formula & symmetry & system & functional & remark & volume [Å³ per atom] & observed \\
\hline
HfSnP2I2 & Pm & - & PBE+D3(BJ) & - & 27.6 & - \\
SnSrO2 & P4mm, #99 & - & PBEsol+D3(BJ) & doubtful: it relaxed to a cell whose proportions differ from the given one's by over 8% & 15.6 & - \\
Si4GeC3 & P-43m & -2% uniaxial strain along [111] & GGA-PBE & - & 12.7 & - \\
Al2PAs & R3m & - & GGA-PBEsol & - & 21.7 & - \\
B3P2As & P3m1, #156 & - & MACE-MPA-0 (machine-learned potential) & - & 12.4 & - \\
SiSn & P63mc & - & GGA-PBE & - & 27.9 & - \\
Ni4B3 & Pnma, #62 & (010) biaxial strain, ε = +1.6% & GGA-PBEsol & - & 8.3 & unstrained Ni4B3 (Pnma): volume 8.36 Å³/atom (diffraction) \\
51R-SiC & R3m & +4.5% biaxial strain in the (0001) plane & GGA-PBE & - & 11.4 & unstrained SiC (51-layer polytype, R3m): volume 10.34 Å³/atom (diffraction) \\
Li4NH & I41/a, #88 & - & GGA-PBE & - & 9.7 & volume 9.79 Å³/atom (293 K, diffraction) \\
rutile NiF2 & - & (001) biaxial strain, ε = -0.8% & GGA-PBEsol & - & 10.8 & unstrained NiF2 (P42/mnm): volume 11.11 Å³/atom (diffraction) \\
Nb3TiO8 & Immm, #71 & - & revPBE & - & 11.8 & - \\
Sc2BaSi2O8 & P-3c1, #165 & - & MACE-MPA-0 (machine-learned potential) & - & 17.1 & - \\
TaScO2 & Pnnm, #58 & (100) biaxial strain, ε = +0.5% & MACE-MPA-0 (machine-learned potential) & doubtful: it relaxed to a cell whose proportions differ from the given one's by over 8% & 11.6 & - \\
argutite (GeO2) & - & (001) biaxial strain, ε = -2% & GGA-PBEsol & - & 9.2 & unstrained GeO2 (P42/mnm): volume 9.26 Å³/atom (diffraction) \\
Zn2STe & R3m & +1.5% uniaxial strain along [0001] & GGA-PBEsol & - & 24.2 & - \\
AgCs3O & P63/mmc, #194 & (10-10) biaxial strain, ε = -1% & MACE-MPA-0+D3(BJ) (machine-learned potential) & - & 37.3 & - \\
CoPdB2 & Pmn21, #31 & - & GGA-PBEsol & - & 8.9 & - \\
SnSi3 & Fmm2, #42 & (010) biaxial strain, ε = +1.5% & GGA-PBE & - & 25.7 & - \\
In6PNAs4 & Pmm2, #25 & - & GGA-PBEsol & - & 25.2 & - \\
CeTh2O6 & Immm, #71 & - & r²SCAN & - & 14.2 & - \\
Ti7C3N4 & I4mm, #107 & pressurized to 1.5 GPa & LAK & - & 10.0 & - \\
Nb5N6 & P63/mcm, #193 & (11-20) biaxial strain, ε = +2% & PET-MAD-S 1.6 (machine-learned potential) & - & 11.5 & unstrained Nb5N6 (P63/mcm): volume 11.02 Å³/atom (diffraction) \\
InTe & Fm-3m, #225 & under uniaxial strain of -1% in the [001] direction & PET-OMat-S (machine-learned potential) & - & 31.0 & unstrained InTe (Fm-3m): volume 29.22 Å³/atom (diffraction) \\
Sn6S & P-31c, #163 & (0001) biaxial strain, ε = -0.5% & GFN1-xTB (tight binding) & - & 19.8 & - \\